HoLaSeS₂ in Pnma, orthorhombic by GGA-PBE → volume per atom 30 A^3/atom
Tl3CrWCl9 in R3m by r²SCAN → magnetization M 0.0 μ_B/atom
HSF in P21 by r²SCAN → ρ 2.26 g cm⁻³, energy above the convex hull of competing phases 419 meV per atom, E_coh 2.70 eV/atom
Ni₃Tb₂Sb₄ in P-4m2, tetragonal by r²SCAN → volume per atom 21 A^3/atom
AlFeLiH₆ in P6₃22, hexagonal by r²SCAN → ρ 2.33 g cm⁻³, energy above the convex hull of competing phases 14 meV per atom, E_coh 2.87 eV/atom
gamma-MnO2 in C2/m, start: HSE06 by G0W0 from HSE06 → Eg (G0W0/HSE06) 2.35 eV, smallest direct QP gap between same-spin bands from one-shot GW on HSE06 2.61 eV, CBM exchange splitting (G0W0, HSE06 starting point) 0.23 eV, energy separation between spin-up and spin-down valence band maxima from one-shot GW on HSE06 0.41 eV [measured: MnO2 (β, P42/mnm): band gap = 0.26 eV]
Ni₃Sb₂S₂ in R-3m, rhombohedral by r2SCAN+rVV10 → formation energy from the elements -0.3 eV/atom
SnAg₂Te₂ in R-3m, rhombohedral by r2SCAN+rVV10 → volume per atom 28 A^3/atom
AuTlF₆ in P4₁2₁2, tetragonal by r2SCAN+rVV10 → compression modulus 41 GPa
InYb₂Br₅ in I4/mcm, tetragonal by HSE → calculated band-gap energy 2.6 eV
AuYS₂ in R-3m, rhombohedral by r2SCAN+rVV10 → formation energy from the elements -1.3 eV/atom
LiBO₂ in I-42d, tetragonal by r²SCAN → volume per atom 7 A^3/atom [measured: LiBO2 (P21/c): volume = 9.26 Å³/atom (diffraction)]
TaCeBa₂O₆ in C2/m, monoclinic by HSE → calculated Eg^dir 2.50 eV
Rh₄CaNaAs₄ in P4/mmm, tetragonal by r²SCAN → ρ 6.83 g cm⁻³, energy above the convex hull of competing phases 25 meV per atom, E_coh 4.36 eV/atom, DOS at EF 0.45 per eV per atom
RhLiRb₂Br₆ in Fm-3m, cubic by HSE → calculated Eg^dir 2.29 eV
SnCdNa₂Te₄ in I-4, tetragonal by r²SCAN → ρ 4.26 g cm⁻³, energy above the convex hull of competing phases 16 meV per atom, E_coh 2.59 eV/atom
CrRhPt2 in P3121 by r²SCAN → magnetization M 0.6 μ_B/atom
ZnCsBrCl₃ in P1, triclinic by r²SCAN → formation energy from the elements -1.5 eV/atom
BiPdAc in F-43m, cubic by HSE → calculated Eg^dir 0.17 eV
Ti5WAlSb in Pmm2 by a learned potential, which relaxed it where DFT didn't → volume after relaxation with a machine-learning potential only 16.78 A^3/atom, energy of formation from structural optimisation using only a machine-learning force field -0.234 eV/atom, E_hull (ML potential only, no DFT relaxation) 119 meV per atom
Sr2PI in R-3m by r²SCAN → r2SCAN high-frequency relative permittivity 5.14
Mn₂La₂Sr₅O₁₀ in I4/mmm, tetragonal by r2SCAN+U (remark: the magnetic order is undecided) → largest atom-resolved magnetic moment 3.47 μ_B, μ0M 0.31 T, absolute value of the spin polarization at EF 87 %, energy gain of the FM state over the most stable alternative spin configuration 0.0 meV per magnetic atom
VPO₄ in I-4, tetragonal by r2SCAN+U → volume per atom 17 A^3/atom [measured: VPO4 (Cmcm): volume = 10.65 Å³/atom (diffraction)]
PbHgF6 in Amm2 by r²SCAN → magnetization M 0.0 μ_B/atom
Ni₂Rb₇F₁₁ in I4/mmm, tetragonal by r²SCAN → formation energy from the elements -2.8 eV/atom
BiTl₂CsBr₆ in P2₁/c, monoclinic by HSE → calculated band-gap energy 3.8 eV
Bi₄FeNa₄As in I4/mmm, tetragonal by PBE with spin-orbit coupling in second variation → MCA constant K from DFT-PBE 0.38 MJ/m³, PBE magnetic anisotropy energy (MAE) per magnetic atom 0.638 meV, PBE orbital magnetic moment of the most magnetic atom 0.050 μ_B
pyrargyrite Ag3SbS3 in R3c by DD-r2SCANH with spin-orbit coupling → calculated band-gap energy 1.6 eV [measured: band gap = 1.8 eV (pyrargyrite)]
Rh₃CaSi₂ in Imma, orthorhombic by r²SCAN → magnetization M 0.0 μ_B/atom
ZnBaO₂ in C2/c, monoclinic, non-spin-polarized by r2SCAN+U → ρ 5.88 g cm⁻³
Bi4CdSe7 in P-3m1 by optB86b-vdW → formation energy from the elements -0.4 eV/atom
KNb(PO4)2 in C2/m by r²SCAN → formation energy from the elements -2.6 eV/atom